DFT results

| compound | symmetry | lab value | theory | remark | result |
|---|---|---|---|---|---|
| SiC (silicon carbide) | R3̄m | SiC (3-layer polytype, F-43m): highest zone-centre phonon = 795 cm⁻¹ (Raman) | GGA-PBE | without LO-TO splitting | highest-frequency Γ mode without LO–TO splitting 875 cm-1 |
| RuWCrN₃ | P3m1 | - | GGA-PBEsol | - | volume 9.4 A^3/atom |